DFT results

compound  space group  system  method  remark  top optical phonon [cm⁻¹]  measured
SnPbSbCl  No. 160  -  DFT (PBEsol)  without LO-TO splitting  133  -
calcite-type MgCO3  -  -  PET-MAD-S 1.6 (machine-learned potential)  without LO-TO splitting  1441  highest zone-centre phonon = 1446 cm⁻¹ (single crystal, Raman)
Sr2ZnN2  I4/mmm  -1% biaxial strain in the (001) plane  PET-MAD-S 1.6 (machine-learned potential)  without LO-TO splitting  676  -
AlInSc3N5  No. 8  -  SevenNet-l3i5+D3(BJ) (machine-learned potential)  without LO-TO splitting  649  -
KMgBO3  P63/mmc  -  DFT (PBEsol)  without LO-TO splitting  1183  -
chalcopyrite GaCuSe2  -  -  PET-OMAD-S+D3(BJ) (machine-learned potential)  without LO-TO splitting  253  highest zone-centre phonon = 273 cm⁻¹ (chalcopyrite, single crystal, E mode, Raman)
WZ GaAs  -  +2% biaxial strain in (10-10), no Poisson relaxation  PBEsol+D3  without LO-TO splitting  262  GaAs (P63mc): highest zone-centre phonon = 267 cm⁻¹ (nanostructure, Raman scattering at room temperature)
zinc-blende BiGa  -  -  DFT (LDA)  without LO-TO splitting  185  -
TaSe2  -  two-dimensional structure  PET-OMat-S (machine-learned potential)  without LO-TO splitting  249  -
rhombohedral GaLaO3  -  (0001) plane strained biaxially by +1.2%  DFT (PBE)  without LO-TO splitting  637  -
Ti3HfO8  No. 71  -  DFT (PBE)  without LO-TO splitting  774  -
orthorhombic tridymite (SiO2)  No. 20  -  r2SCAN+D3(BJ)  without LO-TO splitting  1263  SiO2 (rutile (stishovite), P42/mnm): highest zone-centre phonon = 967 cm⁻¹ (Raman scattering)